First-principles data

| Crystal | Space group | Case | Functional | Remark | Result | experimental value |
|---|---|---|---|---|---|---|
| Ca2AgO6At | R3 | neutral Ag vacancy, 40-atom cell, from the pure elements | r2SCAN | - | energy of formation 1.6 eV | - |
| Ru3Pt2Ni | Cm | (010) surface, 6.8 Å film | HSE03 | - | electronic DOS in a window of about ±0.2 eV centered on the Fermi energy 0.616 states/eV per atom; degree of spin polarisation around E_F 11.38 %; maximum atom-resolved spin moment 1.756 μB | - |
| rhombohedral La2PtSe | R-3m, rhombohedral | Cl(Se) center, 1 in every 7 substituted | SevenNet-l3i5 (machine-learned potential) | - | energy of substitution 0.3 eV | - |
| orthorhombic NbIr | Pmma, orthorhombic | (001) facet, 4.8-Å-thick slab | r2SCAN | - | electronic DOS in a window of about ±0.4 eV centered on the Fermi energy 0.769 states/eV per atom | - |
| Mg2HgZnTe4 | P3m1 | (11-20) surface, 6.7 Å film | r2SCAN | - | average nearest-neighbor distance ⟨d_NN⟩ 2.702 angstrom; geometric slab thickness excluding atomic radii 5.120 angstrom; minimum distance between any two atoms 2.572 angstrom | - |
| hexagonal GeSi5 | P63mc, hexagonal | Va(Si)^{0} center (site 4 of 5), 48-atom host supercell | B3PW91 | doubtful: the cell, or its vacuum, may be too small for this result | calculated largest E_g near the Fermi energy 1.280 eV; calculated energy of the lowest unoccupied state relative to the highest occupied state 1.280 eV | - |
| tetragonal InSb2O4Br | P4/mmm, tetragonal | Va(Br)^{0} center, 32-atom cell, μ_i = μ_i(pure element) | TM | doubtful: it includes the strain energy of another functional's geometry | energy of formation 2.8 eV | - |
| orthorhombic Cu2CdSiS4 | Pmn21, orthorhombic | O(S) center (site 1 of 3), 1 in every 16 substituted | r2SCAN | - | cell length a 7.584 angstrom; unit cell dimension b 6.484 angstrom; cell parameter along the c axis 6.203 angstrom; average of the 4 shortest interatomic distances from the doping site 2.511 angstrom; relative change in mean atomic volume -0.231 % | - |
| MgSc2B6 | - | (10-10) thin film, ~14 Å slab cut parallel to {11-20} of the hexagonal parent structure, with Zr occupying the outermost Sc sites | PBEsol | - | average nearest-neighbor distance ⟨d_NN⟩ 1.983 angstrom; separation of the outermost nuclei along the surface normal 12.59 angstrom; nearest-neighbour distance from a substitution site to the rest of the slab 2.536 angstrom | - |
| trigonal MgCd2Zn3S6 | P31m, trigonal | (10-10) facet, 5.9-Å-thick slab | HSE06 | - | ionization energy 6.8 eV | - |
| tetragonal Zr4TiIn3 | I4/mmm, tetragonal | (100) facet, 6.5-Å-thick slab | PBEsol | - | electronic DOS in a window of about ±0.2 eV centered on the Fermi energy 1.367 states/eV per atom | - |
| tetragonal Y8Ge5Te | I-4, tetragonal | Si(Ge) center (site 1 of 2), 1 in every 10 substituted | r2SCAN | - | energy of substitution 0.4 eV | - |
| tetragonal TiCr5Si2 | P-4m2, tetragonal | - | MACE-MPA-0 (machine-learned potential) | - | mean atomic volume 12 Å³/atom | - |
| hcp In | P63/mmc, hexagonal | - | r2SCAN | - | electronic DOS in a window of about ±0.4 eV centered on the Fermi energy 0.455 states/eV per atom | - |
| Co | Fm-3m | Pb substituting for Co, 1 in 27 | BLYP | doubtful | total magnetic moment per cell 39.89 μB | - |
| ε-In2S3 | - | Ag(In) center, 1 in every 16 substituted | evGW0@r²SCAN | doubtful | calculated largest E_g near the Fermi energy 0.758 eV; calculated energy of the lowest unoccupied state relative to the highest occupied state 0.758 eV | undoped In2S3 (beta, tetragonal, I41/amd): band gap 2.0 eV (single crystal, optical absorption) |
| monoclinic Ni3Sb2As2 | P21/c, monoclinic | (010) facet, 12.7-Å-thick slab | HSE06 | - | vacuum work function 4.9 eV | - |
| tetragonal Rh2PdSb | I4/mmm, tetragonal | Va(Sb)^{0} center, 32-atom cell, μ_i = μ_i(pure element) | PET-OMat-S (machine-learned potential) | - | energy of formation 3.5 eV | - |
| Ag2In | - | (101) thin film, thickness ≈ 8 Å, indexed as {610} in the underlying cubic cell | WC | - | vacuum work function 4.2 eV | - |
| tetragonal IrO2 | P42/mnm, tetragonal | Sc(Ir) center, 1 in every 8 substituted | vdW-DF2 | - | electronic DOS in a window of about ±0.4 eV centered on the Fermi energy 0.476 states/eV per atom | - |
| Sn5GeSe6 | C2/m | - | r2SCAN | - | minimum distance between any two atoms 2.877 angstrom | - |
| trigonal ZrPd2O6 | P-31m, trigonal | (11-20) facet, 10.2-Å-thick slab | HISS | - | ionization energy 8.4 eV | - |
| rhombohedral BaTi4S8 | R-3m, rhombohedral | Ba(i)^{0} center, 26-atom host supercell | HSE03 | - | electronic DOS in a window of about ±0.4 eV centered on the Fermi energy 0.483 states/eV per atom | - |
| rhombohedral AcOH | R-3m, rhombohedral | (10-10) facet, 3.6-Å-thick slab | PBEsol | - | γ_surf 0.9 J m⁻² | - |